Neutral Pt on the Ni site (PtNi) (site 4 of 5) in IrNi5Pt2Si8 (No. 6) (simulation box of 32 atoms) was studied in DFT-PBEsol, where its average outward movement of the atoms coordinating the defect site equals 0.065 Å and its maximum change in position of a host atom equals 0.109 Å. Within DFT-PBE, Al2GaIn3N6 (No. 12) (remark: doubtful) is found to have a CBM effective mass of 0.30 m₀. Si replacing N (SiN) (site 7 of 8) in In2N8Sc5Y (No. 160) (1 out of 24) was studied in DFT-PBE, where its energy of substitution equals 4.8 eV. Within DFT-PBEsol, a (001) film of BNi (approximately 9 Å thick, with C on the outermost B sites) is found to have an average nearest-neighbor distance of 1.879 Å, a thickness d from the bottommost to the topmost atom of 7.244 Å and a distance from a substituent to the closest unsubstituted atom of the slab of 1.627 Å. A neutral Cu interstitial in orthorhombic tridymite (SiO2) (C2221) (36-atom cell) was studied in DFT-PBEsol, where its total spin moment m_s of the cell equals 1 Bohr magnetons and its largest single-site spin moment (m_max) equals 0.288 Bohr magnetons. GeMg2O4 (No. 122) was studied in DFT (LDA) (remark: doubtful: it includes the strain energy of another functional's geometry), where its formation energy from the elements equals -2.6 eV per atom. Within r²SCAN+rVV10, Cd replacing In (CdIn) in AlAs3GaIn (No. 156) (1 out of 4) is found to have a calculated maximum gap around the Fermi energy of 0.509 eV and a calculated energy of the lowest unoccupied state relative to the highest occupied state of 0.000 eV. Within DFT-PBEsol, a sheet of 4Ha-NbSe2 (layer count 3) is found to have an E_vac − E_F of 5.6 eV. Experimentally, NbSe2 (P63/mmc) has a work function of 5.9 eV. Cr substituting for Ir in IrO2 (P42/mnm) (1 in 8) was studied in DFT-r2SCAN, where its energy of substitution equals -3.9 eV. WSSe (R3m) was studied in SCAN, where its calculated E_g (direct) equals 1.858 eV. Experimentally, WSSe (alloy, P63/mmc) has an optical gap of 1.77 eV (1 layer, micro-photoluminescence peak). Within DFT-PBE, Pb replacing Mg (PbMg) (10-fold site) in AlMg4Sb (No. 166) (1 out of 16) is found to have a DOS within ~0.4 eV of E_F of 0.250 states/eV per atom. BiF4Na(11-20) (No. 166) (8.2 Å slab) was studied in SevenNet-0 (machine-learned potential), where its surface energy σ equals 0.2 J/m².